CuGaSeS (I2₁2₁2₁, No. 24)
functional: HSE06
calculated band gap: 1.80 eV
experiment: CuGaSeS (I-42d): optical gap 1.92 eV (absorption)

copper aluminum molybdenum oxide (CuAlMo₂O₈) (C2/c, No. 15)
functional: HSE06
calculated band gap: 1.32 eV

bismuth platinate pyrochlore
functional: HSE06
calculated band gap: 2.09 eV

copper indium aluminum selenide (Cu₂InAlSe₄) (I-4, No. 82)
functional: r2SCAN
calculated band gap: 0.69 eV

zinc-blende GeSi
functional: r2SCAN
calculated band gap: 0.78 eV
experiment: Si0.5Ge0.5 (alloy, amorphous): optical gap 1.45 eV (film, hydrogenated a-Si,Ge:H, about 50 at.% Ge, glow discharge, Tauc plot)

barium niobium oxide (Ba₄Nb₂O₉) (P6₃/m, No. 176)
functional: G0W0 with spin-orbit coupling
calculated band gap: 5.65 eV

titanium nickel arsenide (Ti₃Ni₄As₄) (P-43m, No. 215)
functional: r2SCAN
calculated band gap: 0.91 eV

sodium strontium vanadium oxide (NaSrVO₄) (Cmcm, No. 63)
functional: HSE06
calculated band gap: 5.29 eV

In3AlP4 (P-43m)
functional: r2SCAN+rVV10
calculated band gap: 1.72 eV
experiment: In3AlP4 (alloy, P63mc): band gap 2.05 eV (nanostructure, 300 K, cathodoluminescence)

magnesium tin nitride (Pna2₁, No. 33)
functional: HSE06
calculated band gap: 2.27 eV
experiment: MgSnN2 (alloy, Fm-3m): band gap 2.3 eV

AgGaTeSe (I2₁2₁2₁, No. 24)
functional: HSE06
calculated band gap: 1.33 eV

thallium thorium telluride (Tl₂ThTe₃) (C2/m, No. 12)
functional: HSE06
calculated band gap: 1.75 eV

Zn₄TeSe₃ (R3m, No. 160)
functional: HSEsol
calculated band gap: 1.40 eV

magnesium aluminum oxide spinel (Fd-3m, No. 227)
functional: HSE06
calculated band gap: 7.23 eV

LiAlSeS (Pmm2)
functional: r2SCAN+rVV10
calculated band gap: 2.68 eV

NaB₃S₅ (Pna2₁, No. 33)
functional: HSE06
calculated band gap: 3.72 eV